Computed values

Q: What does PBEsol give for Al2Ni9Nb (space group No. 123) (uniaxially strained by -0.75% along [100])?
A: The atomic volume is 11 Å3/atom.

Q: What does rev-vdW-DF2 give for Zn2GeTe3 (space group No. 156)?
A: The E_f is -0.2 eV per atom.

Q: What does PBEsol give for Al4InN5 (space group No. 166)?
A: The E_f is -1.0 eV per atom.

Q: What does PBEsol+D3(BJ) give for PbGeCS (space group No. 156)?
A: The calculated energy gap is 0.0 eV.

In experiments on Pd5La (P6/mmm), a = 5.3, c = 4.431 Å (diffraction).
Task: estimate the r2SCAN result for Pd5La (space group No. 191).
Answer: lattice parameter a 5.348 Å, unit-cell edge length c 4.475 Å, ρ_calc 10.05 g/cm3, average nearest-neighbor distance 2.758 Å, shortest Pd–neighbor distance in the first coordination shell 2.674 Å and first-shell Pd bond distance (max.) 2.718 Å

Q: What does PET-OMat-S (machine-learned potential) give for Ni3Pd3GeSi2 (space group No. 174) (+2.4% (0001) biaxial strain, out-of-plane dimension fixed)?
A: The total energy per atom referenced to zero strain is 16.47 meV/atom and the direction-averaged in-plane stress σip (positive for tension) is 7.965 GPa.

Q: What does PBEsol give for InScN2 (space group R3m)?
A: The static dielectric constant κ is 13.

Q: What does PW91 give for Cu (space group Fm-3m) (+3% uniaxial strain along [111], other dimensions held)?
A: The density of states at the Fermi energy is 0.298 states/eV per atom, the average band velocity magnitude at EF is 11.18 10⁵ m/s, the total energy per atom referenced to zero strain is 6.855 meV/atom and the uniaxial normal stress (compression negative) is 5.590 GPa.